Calculated properties

compound  symmetry  system  theory  remark  result  measured
TiB3O6  P63/m  -  r2SCAN  -  bulk modulus 27 GPa  -
Sc2Ti6WN9  R3m  -  r2SCAN  -  computed band gap 0.00 eV  -
HfZr11Si6  Fmm2  -  r2SCAN  -  bulk modulus 133 GPa  -
CaNdNiTaO6  P-1  (011) surface  band alignment (HSE06, as a correction to r2SCAN+U)  about 1.4 eV more on a face of like energy  limiting barrier from GaAs by HSE06 at the most stable face 0.42 eV  -
Zn23Be2S24  P1  -  DD-r2SCANH with spin-orbit coupling  -  computed band gap 3.29 eV  -
NaCu3Zn2Sn2Se8  P-4  -  r2SCAN+rVV10  -  net magnetic moment 0.00 μB per atom  -
SmZr2N3  C2/m  -  r2SCAN  -  volume 13.2 Å³ per atom  -
B-type Sc2O3  C2/m  -  HSE06  -  volume 11.0 Å³ per atom  Sc2O3 (Ia-3): volume = 11.89 Å³/atom (296 K, diffraction)
BaSr5Fe2Ga2O12  Amm2  -  r2SCAN+U  -  density 5.44 g/cm³; energy above competing phases 41 meV/atom  -
Sc4Ta2C5  P-3m1  -  r2SCAN  -  shear modulus 102 GPa; Young's modulus 253 GPa  -
CaMgSn  Pnma  -  r2SCAN  -  bulk modulus 44 GPa  -
SnGe2Si  P-4m2  -  r2SCAN  -  volume 24.8 Å³ per atom  -
BaCa(O2)2  P-1  without spin polarization  PBE0  -  volume 14.9 Å³ per atom  -
Co3Rh2Pd4  Cm  -  r2SCAN  -  net magnetic moment 1.12 μB per atom  -
CaGaAlO4(110) slab  Imma  -  r2SCAN  -  surface energy 0.78 J/m²  -
AcAu2  P6/mmm  -  r2SCAN+rVV10  -  volume 25.8 Å³ per atom  -
K2HfSi3O9  P63/m  -  r2SCAN  -  volume 14.1 Å³ per atom  -
OsIr2  Cmcm  -  r2SCAN  -  net magnetic moment 0.00 μB per atom  -
Zr3Sb(120) slab  P42/n  -  PBEsol  -  work function 3.81 eV  -
Hf2O(AsO4)2  Cmce  -  HSE06  -  computed band gap 6.12 eV  -
Sr4Mg2WTeO12  R-3  -  r2SCAN+rVV10  -  density 6.10 g/cm³; energy above competing phases -1 meV/atom; cohesive energy 5.68 eV/atom  -
Co4Ru2OsGa5  P4/mmm  -  r2SCAN  -  computed band gap 0.00 eV  -
CaRhO3  P21/m  -  r2SCAN  -  elongation of the equilibrium shape 1.19; flatness of the equilibrium shape 1.13; share of the equilibrium shape on its main form of face 17 %; mean surface energy of the equilibrium shape 1.38 J/m²; formation energy of a 5 nm particle -1.794 eV per atom; sphericity of the equilibrium shape 0.94  -
chalcopyrite AgGaS2  I-42d  -  PBE0  -  computed band gap 2.90 eV  band gap = 2.62 eV (298 K)
Lu2HfSnS6  R3  -  r2SCAN+rVV10  -  shear modulus 29 GPa; Young's modulus 77 GPa  -
MgPt2Sn3  P42/mcm  -  r2SCAN  -  volume 21.7 Å³ per atom  -
ZnAl6As4Se4  P-421m  -  r2SCAN+rVV10  -  volume 23.2 Å³ per atom  -
Os3Ga2As5  I-43m  -  r2SCAN  -  shear modulus 112 GPa; Young's modulus 278 GPa  -
LiAcMgN2  P2/m  -  r2SCAN  -  net magnetic moment 0.00 μB per atom  -
Mg26SnAs18  R-3m  -  HSE06  -  computed band gap 1.60 eV  -
Pd2Hg2Al  Cmmm  -  r2SCAN  -  density 12.14 g/cm³; cohesive energy 3.01 eV/atom; states at Fermi level 0.309 per eV per atom  -
SrCuAl3  I4mm  (110) surface  r2SCAN  -  surface energy 1.08 J/m²  -